Computed values

Ba₈Ni (I-4m2) | r2SCAN | volume: 60 Å³ per atom
cubic potassium cadmium fluoride (Pm-3m) | PBE0 | volume: 17 Å³ per atom [observed: KCdF3 (Pnma): volume 16.13 Å³/atom (diffraction)]
Ac₂SeF₄ (R3m) | r2SCANh | volume: 18 Å³ per atom
La₂Se₂S (Pnma) | HSE06 | volume: 27 Å³ per atom
Nb4O9I2 (C2/m) | r2SCAN+rVV10 | volume: 17 Å³ per atom
KFe₄As₄ (Cmmm) | r2SCAN+rVV10 | volume: 23 Å³ per atom
LuBS₃ (Pna2₁) | r2SCAN | volume: 19 Å³ per atom
BiI₃ (bismuth iodide) (Pm-3m) | PBE | volume: 34 Å³ per atom [observed: BiI3 (R-3): volume 42.23 Å³/atom (diffraction)]
CsLiCd₃Te₄ (R3m) | r2SCAN+rVV10 | volume: 35 Å³ per atom
Cd(CN)₂ (C2/m) | r2SCAN | volume: 18 Å³ per atom
V₅B₃C (Cmcm) | r2SCAN | volume: 10 Å³ per atom
CdNiTc₂O₆ (R3) | r2SCAN+U | volume: 11 Å³ per atom